Computed values

Lu6O3N2 [C2/m], +0.75% equibiaxial strain in (100) / PBEsol / atomic volume 14.1 Å³/atom
AlO2 [P-1] / rev-vdW-DF2 / B0 48 GPa
Pd5RhCo10 [C222] / optPBE-vdW (remark: doubtful: it includes the strain energy of another functional's geometry) / formation energy from the elements 0.10 eV/atom
orthorhombic GeS [Pnma] / HSE06 / calculated direct gap Eg,dir 1.724 eV [measured: smallest direct gap = 1.6 eV (single crystal, room-temperature absorption)]
AgGaTe2 [R3m] / HSE06 / calculated VBM–CBM gap 0.00 eV [measured: AgGaTe2 (chalcopyrite, I-42d): band gap = 1.32 eV (direct)]
cristobalite-type GeO2 [P4_12_12], [110] axis strained uniaxially by -0.8% / r2SCAN / calculated direct gap Eg,dir 4.201 eV [measured: unstrained GeO2 (rutile, P42/mnm): band gap = 4.68 eV]
Cs3RbS2 [P-4m2] / optB88-vdW / atomic volume 42.9 Å³/atom
V2C [P-3m1], on the lattice of Ta2C / SevenNet-l3i5 (machine-learned potential) / elastic tensor component C11 114.0 GPa / elastic tensor component C12 -13.15 GPa / elastic tensor component C13 -73.82 GPa / elastic tensor component C33 -13.36 GPa / elastic tensor component C44 27.72 GPa
MgHg3STe3 [Amm2] / SCAN / atomic volume 31.8 Å³/atom
Sc2SnSb [Cmcm] / r2SCAN / B0 71 GPa
PdPtFe6 [P-6m2] / TM / total magnetic moment per atom 2.21 Bohr magnetons per atom
Gd4SnPTe2 [P2/m] / LDA / electronic density of states near the Fermi level (within about 0.2 eV) 1.355 states/eV per atom / spin polarization around the Fermi energy -77.58 % / largest atomic spin magnetic moment 6.896 μB